| Compound | Space group | System | Functional | Remark | Result | lab value |
|---|---|---|---|---|---|---|
| cubic PZO | Pm-3m, cubic | at a pressure of 5 GPa | BLYP | - | bulk modulus 168 GPa | PbZrO3 (orthorhombic perovskite, Pbam) at ambient pressure: bulk modulus 154 GPa |
| indium(I) chloride | - | two-dimensional (2D) nanosheet | DFT-PBE | - | ionization potential 5.23 eV | - |
| rhombohedral Cd6Se5Te | R3, rhombohedral | - | DFT (LDA) | - | lattice constant a 7.454 Å; lattice constant c 21.12 Å; density 5.866 g/cm³; mean distance to the nearest neighbour 2.621 Å | - |
| hexagonal tungsten disulphide | P6_3/mmc, hexagonal | +3.6% (0001) biaxial strain, out-of-plane dimension fixed | GFN1-xTB (tight binding) | - | theoretical smallest direct gap 1.623 eV | unstrained WS2 (P63/mmc): smallest direct gap 1.97 eV (spectroscopic ellipsometry) |
| tetragonal barium indate | I4/mmm, tetragonal | - | DFT-r2SCAN | doubtful: it includes the strain energy of another functional's geometry | energy relative to the Ima2 structure 151.7 meV/atom | - |
| rhombohedral Zn2HfSnO6 | R3, rhombohedral | +1% strain along [11-20], no Poisson relaxation | SevenNet-l3i5+D3(BJ) (machine-learned potential) | - | energy relative to the unstrained cell 1.046 meV/atom; uniaxial stress, positive in tension 2.875 GPa | - |
| HgZnSSe | R3m | - | SevenNet-l3i5+D3(BJ) (machine-learned potential) | - | shear modulus (Hill average) 13.86 GPa; Young's modulus (Hill average) 38.40 GPa; elastic constant C11 74.03 GPa; elastic constant C12 42.77 GPa; elastic constant C13 42.65 GPa; elastic constant C33 104.6 GPa | - |
| orthorhombic MnNbO4 | Cmmm, orthorhombic | at a pressure of 4 GPa | DFT-PBEsol | - | net moment 0.64 μB per atom | - |
| monoclinic Hf2TiGeO8 | Cm, monoclinic | +1% biaxial strain parallel to (001) | SevenNet-0 (machine-learned potential) | - | energy relative to the unstrained cell 2.232 meV/atom; mean in-plane stress, positive in tension 2.650 GPa | - |
| orthorhombic Sr2HfTiO6 | Pmm2, orthorhombic | - | SevenNet-l3i5+D3(BJ) (machine-learned potential) | without LO-TO splitting | top optical phonon 767 cm⁻¹ | - |
| B2PN | - | two-dimensional (2D) nanosheet | DFT-PBEsol | - | electron affinity 3.24 eV | - |
| orthorhombic NbMo3S8 | Imm2, orthorhombic | -1% biaxial strain parallel to (001) | PBE+D3(BJ) | - | longest distance from Nb to its first shell of neighbours 2.444 Å; strain normal to the (001) plane 0.285 % | - |